Crystal	Space group	Case	Functional	Remark	Result	measured
rhombohedral TiBiFe₂O₆	R3, rhombohedral	-	CHGNet 0.3.0 (machine-learned potential)	-	bulk modulus 111 GPa	-
cubic LaMnO₃	-	-	WC	-	magnetic moment 0.70 μB/atom	-
monoclinic ScBN₂	C2/m, monoclinic	+1.2% isotropic strain within the (001) plane	DFT (LDA)	-	theoretical band gap 0.00 eV	-
orthorhombic MgZnSnO₄	Imma, orthorhombic	pressure: 1.5 GPa	PET-OMAD-S (machine-learned potential)	-	volume 11.6 Å³/atom	-
In5AlN6	R3	-3.6% biaxial strain in the (0001) plane, other dimensions held	GFN1-xTB (tight binding)	-	energy relative to the unstrained cell 26.39 meV/atom; mean in-plane stress, positive in tension -7.719 GPa	-
cubic AsTe	Fm-3m, cubic	(001)-plane biaxial strain: +1%, cell clamped out of plane	DFT (LDA)	-	density of states within about 0.2 eV of the Fermi level 0.523 states/eV per atom; mean Fermi velocity 15.04 10⁵ m/s; energy relative to the unstrained cell 2.618 meV/atom; mean in-plane stress, positive in tension 1.809 GPa	-
orthorhombic IrPt₂	Immm, orthorhombic	-	DFT-PBE	-	longest distance from Ir to its first shell of neighbours 2.799 Å	-
Pt4Zn3Ge3	P2/m	-	SCAN	-	density of states within about 0.2 eV of the Fermi level 0.259 states/eV per atom	-
B1 InN	-	constrained to the ScN lattice	PW91	without LO-TO splitting	highest zone-center phonon 371 cm-1	InN (F-43m): highest zone-centre phonon 457 cm⁻¹ (film, Raman scattering)
monoclinic FeCoPt₂B₄	Pm, monoclinic	-0.8% isotropic strain within the (100) plane	MACE-MPA-0 (machine-learned potential)	doubtful: it relaxed to a cell whose proportions differ from the given one's by over 8%	volume 9.7 Å³/atom	-
rhombohedral NaLaTe₂	R-3m, rhombohedral	-	DFT-PBEsol	-	formation energy -1.36 eV/atom	-
tetragonal InTaO₄	I4₁/amd, tetragonal	-	PET-OMAD-S (machine-learned potential)	without LO-TO splitting	highest zone-center phonon 875 cm-1	InTaO4 (P2/c): highest zone-centre phonon 829 cm⁻¹ (powder, Raman scattering)
GdRu3Si2	P6/mmm	-	MACE-MPA-0 (machine-learned potential)	-	shear modulus (Hill average) 61.36 GPa; Young's modulus (Hill average) 164.7 GPa; elastic constant C11 244.7 GPa; elastic constant C12 108.3 GPa; elastic constant C13 157.8 GPa; elastic constant C33 236.5 GPa	-
monoclinic MgCdZn₂Se₄	Cm, monoclinic	-	DFT-PBEsol	-	density 4.891 g/cm³; mean distance to the nearest neighbour 2.485 Å; lattice constant a 15.20 Å; lattice constant b 4.108 Å; lattice constant c 7.163 Å; β of the conventional cell 117.6 °	-
hexagonal ZrMoS₄	P-6m2, hexagonal	-	GFN1-xTB (tight binding)	doubtful: it relaxed to a cell whose proportions differ from the given one's by over 8%	elastic constant C33 76.07 GPa; elastic constant C44 7.16 GPa; Poisson's ratio (Hill average) 0.332	-
monoclinic W₃MoS₂Se₆	Pm, monoclinic	ε_[010] = +4.5%, uniaxial	PBE+D3(BJ)	-	longest distance from Mo to its first shell of neighbours 2.550 Å; mean transverse strain -0.822 %	-
monoclinic TiPt₃Se₈	C2/m, monoclinic	-	r2SCAN+D3(BJ)	-	lattice constant a 23.00 Å; lattice constant b 3.687 Å; lattice constant c 6.343 Å; density 8.107 g/cm³; mean distance to the nearest neighbour 2.520 Å; β of the conventional cell 105.6 °	-
BaSrNb2O6	P4/mmm	-	SevenNet-0 (machine-learned potential)	-	formation energy -2.80 eV/atom	-
hexagonal TiMoN₂	P-6m2, hexagonal	-	r2SCAN+D3(BJ)+SOC	-	formation energy -1.15 eV/atom	-
rock-salt CdO	-	-	DFT-PBEsol	-	bulk modulus 147 GPa	bulk modulus 150 GPa (powder, high-pressure X-ray diffraction)
cubic Mg₃As₂	Pn-3m, cubic	+0.8% isotropic strain within the (001) plane	PET-OMat-S+D3(BJ) (machine-learned potential)	-	lowest optical phonon at the zone centre (negative if imaginary) -62.08 cm⁻¹	-
BaGd	Pm-3m	-	DFT-PBE	-	mean Fermi velocity 1.943 10⁵ m/s; largest spin moment on one atom 7.102 μB	-
C2Si	P3m1	-2.4% biaxial strain in the (0001) plane	GW (G₀W₀@PBE)	-	theoretical band gap 1.90 eV	-
trigonal Ge₂InGaTe₅	P3m1, trigonal	+2% isotropic strain within the (0001) plane	DFT (LDA)	doubtful: the k-mesh, or the interpolation on it, may be too coarse	density of states within about 0.2 eV of the Fermi level 0.374 states/eV per atom	-
CuAlCl4	P-42c	+1.5% shear strain between [001] and [110]	hybrid DFT (HSE06)	-	theoretical band gap 4.50 eV	unstrained CuAlCl4 (P-42c): optical gap 4.3 eV (powder, diffuse reflectance edge)
orthorhombic CaHfO3	Pnma	+1.5% biaxial strain in the (100) plane	HSE06@PBE	-	theoretical smallest direct gap 6.394 eV	-
tetragonal Cd₂SeS	P-4m2, tetragonal	+0.75% isotropic strain within the (001) plane	DFT-PBEsol	-	volume 26.6 Å³/atom	-
cubic InPt	Pm-3m, cubic	-	PW91	-	density of states within about 0.2 eV of the Fermi level 0.385 states/eV per atom; mean Fermi velocity 9.658 10⁵ m/s	-
HfSnGe2O8	Cmm2	+1.5% biaxial strain in the (001) plane	DFT-PBEsol	-	lattice constant a 6.596 Å; lattice constant b 6.635 Å; lattice constant c 6.069 Å; density 7.133 g/cm³; mean distance to the nearest neighbour 1.932 Å; shortest distance from Ge to its first shell of neighbours 1.897 Å	-
monoclinic Mg₂CdZnO₄	Pm, monoclinic	-1% isotropic strain within the (001) plane	DFT (r2SCAN)	-	theoretical band gap 1.70 eV	-
MoSe2	-	sheet, +1% biaxial strain in its plane	HSE06@PBE	-	ionization potential 5.45 eV	-
monoclinic Sn₅Si₁₁	Pm, monoclinic	constrained to the Ge₅Si₁₁ lattice	HSEsol	-	theoretical band gap 0.00 eV	-